Computed values

1. α-NiS in P63/mmc: BLYP lowest zone-centre optic mode frequency (negative when imaginary) 74.18 cm-1
2. BaYCuS3 in Cmcm, No. 63, sheared by +2.25% between the [001] and [010] axes: HISS computed direct band gap 2.814 eV, strain energy per atom 0.405 meV per atom, shear stress 0.257 GPa
3. Au3SiF7 in Cm, No. 8: HSE06 computed Eg 1.87 eV
4. Pb4CGe3 in P-4m2, -1.5% biaxial strain in the (001) plane: MACE-MPA-0 (machine-learned potential) lowest zone-centre optic mode frequency (negative when imaginary) 32.64 cm-1
5. AuInTe4 in C2/m, +1.5% biaxial strain in the (001) plane: PBEsol longest In–neighbour distance in the first coordination sphere 2.968 Å, ε⊥ (normal to the (001) plane) -0.935 %
6. HfRuRhIn in F-43m, No. 216: PBEsol mean atomic volume 16.2 Å³/atom
7. ZrAs in R3m, No. 160: LDA mean atomic volume 19.4 Å³/atom [expt.: ZrAs (P63/mmc): volume = 20.16 Å³/atom (diffraction)]
8. Mg3Sc3Zn2Al in P-62m, No. 189: HSE06 (remark: without LO-TO splitting) maximum zone-center phonon frequency (no LO-TO splitting) 328 cm-1
9. Y2RuFeZn in Imm2, No. 44: PBEsol bulk modulus B 99 GPa
10. Hf4Al2CF in P-3m1, No. 164: r2SCAN+rVV10 (remark: doubtful: it includes the strain energy of another functional's geometry) heat of formation -0.86 eV/atom
11. Rb3KBr4F4 in Amm2, No. 38: PBEsol static εr 9.0
12. ZnHg3S4 in I-42m, No. 121: r²SCAN lowest zone-centre optic mode frequency (negative when imaginary) 25.49 cm-1